Calculated properties

| compound | space group | case | experiment | theory | remark | result |
|---|---|---|---|---|---|---|
| (110) molybdenum surface | - | 4.4 Å film | Mo (Im-3m): mean surface energy 1.96 J/m² (at melting point) | DFT-PBE | - | surface energy 2.7 J/m² |
| WVSe4 | - | sheet | - | PW91 | - | net magnetic moment 0.1 μB per atom |
| GaAlN2 | Pmn21 | (100) surface, 4.8 Å film | - | DFT (LDA) | - | electron affinity 4.2 eV |
| 2H-tin(IV) sulfide | - | 2D sheet, 1 layer | SnS2 (P-3m1): ionisation energy 6.44 eV (single crystal, 300 K, slight surface contamination, possible band bending, XPS) | optB88-vdW | - | ionization potential 7.0 eV |
| hexagonal MnPdGe | P-62m | - | - | WC | - | density of states within about 0.4 eV of the Fermi level 0.420 states/eV per atom; spin polarisation near the Fermi level -41.24 %; largest spin moment on one atom 3.319 μB |
| sulvanite copper niobium selenide | P-43m | - | band gap 2.14 eV (powder, optical absorption) | B3LYP | - | computed widest gap near the Fermi level 2.626 eV; computed gap between filled and empty levels 2.626 eV |
| (11-20) rhombohedral KInS2 surface | R-3m | 7.9 Å film | - | r2SCAN+rVV10 | doubtful: it includes the strain energy of another functional's geometry | surface energy 0.4 J/m² |
| hexagonal BaBe3O4 | P-62c | - | - | PBE+D3(BJ) | - | computed widest gap near the Fermi level 4.344 eV; computed gap between filled and empty levels 4.344 eV |
| hexagonal Pd2BiSb | P-6m2 | - | - | r2SCAN+rVV10 | - | computed band gap 0.0 eV |
| (0001) α-quartz silicon dioxide surface | P3221 | 5.4 Å film | bulk SiO2 (quartz, P3121): band gap 9.0 eV (approximate) | DFT-r2SCAN | - | computed band gap 4.2 eV |
| trigonal ZrPtSSe3 | P3m1 | - | - | rev-vdW-DF2 | - | lattice constant a 3.705 Å; lattice constant c 11.26 Å |
| rock-salt ZnO | Fm-3m | (001) surface, 8.5 Å film | ZnO (P63mc): ionisation energy 7.3 eV (n-type, depends on adsorbed gases) | DFT-PBE | - | ionization potential 5.2 eV |